Calculated properties

HSE gives the (101) surface of Ta4W5 in I4/mmm (9.1 Å film) a computed E_gap of 0.00 eV.

MS-B86bl predicts that a (010) slab of orthorhombic Co3 Ni1 Pd1 in Cmcm (11.2-Å-thick slab) has a computed E_gap of 0.00 eV.

HSE predicts that a (001) slab of orthorhombic Fe1 La1 Si2 in Cmcm (8.0-Å-thick slab) has a computed E_gap of 0.00 eV.

HSE gives the (11-20) surface of RaO in P63/mmc (7.8 Å film) a computed E_gap of 1.87 eV.

HSE gives monoclinic Bi1 Ca2 N1 Zn1 in P21/m a computed E_gap of 0.53 eV.

HSE predicts that a (0001) slab of trigonal Ag3 Au1 Pt2 in P-3m1 (7.1-Å-thick slab) has a computed E_gap of 0.00 eV.

LAK predicts that tetragonal Mo1 Ni1 Ti2 in P4/mmm has a computed E_gap of 0.00 eV.

optPBE-vdW predicts that the (101) surface of MnCo4 in I4/m (8.7 Å film) has a computed E_gap of 0.00 eV.

HSE gives Cu4TeSeS2 in P1 a computed E_gap of 0.00 eV.

GGA-PBEsol gives a (100) slab of orthorhombic As2 B1 Ga2 Sb1 in Imm2 (9.7-Å-thick slab) a computed E_gap of 0.76 eV.

HSE12 gives a (100) slab of orthorhombic Ag1 Fr1 S1 in Cmcm (10.7-Å-thick slab) a computed E_gap of 2.92 eV.

HSEsol gives 1T-PdSe2 a computed E_gap of 0.00 eV. Measurements on PdSe2 (layered pentagonal, Pbca) find a band gap of 0.5 eV (optical transmission and reflection).

GGA-PBEsol predicts that ScNb8 in I4/mmm has a computed E_gap of 0.00 eV.

AK13 predicts that monoclinic Co1 Ir1 P2 Sb2 in Pc has a computed E_gap of 0.59 eV.

HSE predicts that a (010) slab of orthorhombic Co5 Ni6 Pd1 in Cmmm (15.7-Å-thick slab) has a computed E_gap of 0.00 eV.

HSE gives orthorhombic Co1 Zr3 in Cmcm a computed E_gap of 0.00 eV.

HSE gives monoclinic Au1 O2 Rb1 in P21/m (remark: doubtful: two programs disagree under PBEsol) a computed E_gap of 3.31 eV.

DD-RSH-CAM gives trigonal In1 N1 O2 in P3121 a computed E_gap of 2.24 eV.

GGA-PBEsol gives tetragonal Ir4 Pd5 in I4/mmm a computed E_gap of 0.00 eV.

r²SCAN gives rhombohedral Al1 As3 In4 Sb2 in R3m a computed E_gap of 0.00 eV.

HSE predicts that orthorhombic Ba1 Mg2 S1 Te2 in Imm2 has a computed E_gap of 1.74 eV.

HSE gives trigonal Ge1 Ni2 Zn2 in P-3m1 a computed E_gap of 0.00 eV.

DFT-LDA predicts that monoclinic Na2 S4 Sb1 Sc1 in P2/m has a computed E_gap of 1.23 eV.

HSE gives a (100) slab of tetragonal Ba1 Ni1 Si1 in P4/nmm (6.0-Å-thick slab) a computed E_gap of 0.00 eV.